Calculated properties

With PBEsol, we obtain for tetragonal SiS2 (space group I-42d) an elastic constant C44 of 32.52 GPa, a Poisson's ratio (Hill average) of 0.212, a longitudinal speed of sound in a polycrystal of 4.744 km/s, a transverse speed of sound in a polycrystal of 2.868 km/s and an elastic Debye temperature of 338.5 K. Calculations on ordered Zr0.5Ti0.5Se2 (space group P2/m) with r2SCAN+D3(BJ)-ATM yield a density of states within about 0.4 eV of the Fermi level of 0.174 states/eV per atom. With LDA, we obtain for TiMoNi2Al4 (space group Pmm2) a density of states within about 0.4 eV of the Fermi level of 0.679 states/eV per atom. Calculations on a substitutional Cd impurity at the Au site (Cd_{Au}) (14-fold site) in Au8Cu4Bi (space group C2/m) (1/16 substitution) with OFR2 yield a density of states within about 0.4 eV of the Fermi level of 0.361 states/eV per atom. Calculations on Heusler ScPd2Sn (space group Fm-3m) with r2SCAN+SOC yield a density of states within about 0.2 eV of the Fermi level of 0.448 states/eV per atom and a mean Fermi velocity of 5.226 10⁵ m/s. Calculations on a substitutional Ba impurity at the Ti site (Ba_{Ti}) in tetragonal SrTiO3 (1/8 substitution) with r2SCANh yield a computed widest gap near the Fermi level of 1.759 eV, a computed gap between filled and empty levels of 0.571 eV, a net spin moment of the cell of 2 μB and a largest spin moment on one atom of 0.338 μB. When undoped SrTiO3 (perovskite, I4/mcm) is measured, the band gap is 3.22 eV (single crystal, 8 K, photoluminescence). Calculations on a neutral Ca antisite on the Al site (Ca_{Al}) in CaCu2Al (space group P63/mmc) (32-atom host supercell, chemical potentials taken from the elemental phases) with HSE06 (remark: doubtful: it includes the strain energy of another functional's geometry) yield a formation energy of 2.4 eV. With OFR2, we obtain for a neutral Ta-on-W antisite in Ta3W2 (space group I4/mmm) (25-atom cell) a density of states within about 0.4 eV of the Fermi level of 0.956 states/eV per atom. Calculations on CdGeTeO6 (11-20) (space group P312) (film thickness 7.6 Å) with HISS yield an electron affinity of 5.8 eV. Calculations on a substitutional Si impurity at the P site (Si_{P}) in GaAl5PAs5 (space group Pmm2) (1/4 substitution) with PET-MAD-S 1.6 (machine-learned potential) yield a substitution energy of 1.9 eV. Calculations on RhAuSn2 (space group P-3m1) with PBEsol yield an elastic Debye temperature of 229.7 K. Calculations on a neutral interstitial H atom (H_{i}) in Ga2Al5P4As3 (space group P1) (28-atom host supercell, chemical potentials taken from the elemental phases) with vdW-DF2 (remark: doubtful: it includes the strain energy of another functional's geometry) yield a formation energy of 2.3 eV. With r²SCAN, we obtain for a substitutional I impurity at the S site (I_{S}) (site 2 of 2) in K2CdSnS4 (space group C2) (with 6.25% iodine) a computed widest gap near the Fermi level of 0.992 eV and a computed gap between filled and empty levels of 0.628 eV. Measurements on undoped K2CdSnS4 (monoclinic) find a band gap of 2.2 eV. Calculations on a substitutional W impurity at the Nb site (W_{Nb}) in VTa2NbC4 (space group R-3m) (1/4 substitution) with r²SCAN yield a substitution energy of 1.7 eV. With vdW-DF3-opt2, we obtain for the (100) surface of AgGa2AsSe2 (space group I-4m2) (4.0 Å film) an ionization potential of 4.6 eV. With HSE06, we obtain for Pb substituting for Sb in LaNiSb (space group P63/mmc) (1 in 8) a substitution energy of 1.6 eV. With vdW-DF-cx, we obtain for a neutral H interstitial in CsNaSe (space group P4/nmm) (24-atom cell) (remark: doubtful) a computed widest gap near the Fermi level of 0.939 eV. Calculations on a neutral interstitial H atom (H_{i}) in Hf2NbAl (space group Cmcm) (32-atom simulation cell) with r²SCAN yield a density of states within about 0.4 eV of the Fermi level of 0.848 states/eV per atom. Calculations on Bi substituting for Mo (site 2 of 6) in Nb2Mo6CN7 (space group P3m1) (16.7% Bi) with HSE06 (remark: doubtful: this method may have relaxed the cell to another structure than the given one) yield a density of states within about 0.4 eV of the Fermi level of 0.237 states/eV per atom. Calculations on PtNi6Zn2 (100) (space group C2/m) (film thickness 3.8 Å) with HSE06 (remark: doubtful: it includes the strain energy of another functional's geometry) yield a surface energy of 1.3 J/m². Calculations on ordered LaAl0.25In0.75Se2 (space group Cm) with PET-OMat-S (machine-learned potential) yield a shear modulus (Hill average) of 29.61 GPa, a Young's modulus (Hill average) of 74.81 GPa, a highest zone-centre vibration of the computed cell of 289.2 cm⁻¹, an energy of mixing from LaInSe2 and LaAlSe2 in the Pmc21 structure of 5.170 meV/atom, a Poisson's ratio (Hill average) of 0.263 and a longitudinal speed of sound in a polycrystal of 3.890 km/s. With HISS, we obtain for CrFeSi (space group F-43m) a computed widest gap near the Fermi level of 1.508 eV and a computed gap between filled and empty levels of 1.508 eV. With PBEsol, we obtain for TaRu2Ge (space group I4/mmm) an elastic Debye temperature of 335.9 K. With r²SCAN, we obtain for a substitutional Ti impurity at the Hf site (Ti_{Hf}) in HfRuNiZn (space group Pmmm) (with 25% titanium) a density of states within about 0.4 eV of the Fermi level of 0.265 states/eV per atom. With optB86b-vdW, we obtain for K2Sn2S5 (space group C2/c) a computed widest gap near the Fermi level of 1.501 eV and a computed gap between filled and empty levels of 1.501 eV. In experiments on it, the band gap is 2.36 eV (monoclinic). Calculations on the (11-20) surface of Ca2BiS (space group R-3m) (6.0 Å film) with PBEsol yield a surface energy of 0.8 J/m². Calculations on ordered Cd0.2Hg0.4Zn0.4Te (100) (space group I-4m2) (film thickness 4.5 Å) with LDA (remark: doubtful: it includes the strain energy of another functional's geometry) yield a surface energy of 0.4 J/m². With PBEsol, we obtain for a neutral Pt-on-Pd antisite in MnPt4PdAs (space group P4/mmm) (28-atom cell) a density of states within about 0.4 eV of the Fermi level of 0.445 states/eV per atom, a spin polarisation near the Fermi level of 38.53 %, a net spin moment of the cell of 17.85 μB and a largest spin moment on one atom of 3.929 μB. Calculations on a substitutional Pt impurity at the Pd site (Pt_{Pd}) (9-fold site) in Pd3Te2 (space group Cmcm) (with 8.33% platinum) with PBEsol yield a density of states within about 0.4 eV of the Fermi level of 0.532 states/eV per atom. Calculations on Ru10CuRh5Pt4 (space group Cm) (middle dopant pair) with r²SCAN yield a shortest distance between the two Cu atoms of 6.802 Å. With r²SCAN, we obtain for Cs2MgZnAg2S4 (space group C222) a median energy of the optical transitions of 6.387 eV and an energy of mixing from CsMgAgS2 and CsZnAgS2 in the Cmme structure of -2.380 meV/atom. With SevenNet-0 (machine-learned potential), we obtain for a neutral Hf antisite on the Zr site (Hf_{Zr}) (site 3 of 3) in Hf3Zr3CN5 (space group Pmm2) (24-atom host supercell, chemical potentials taken from the elemental phases) a formation energy of -0.2 eV.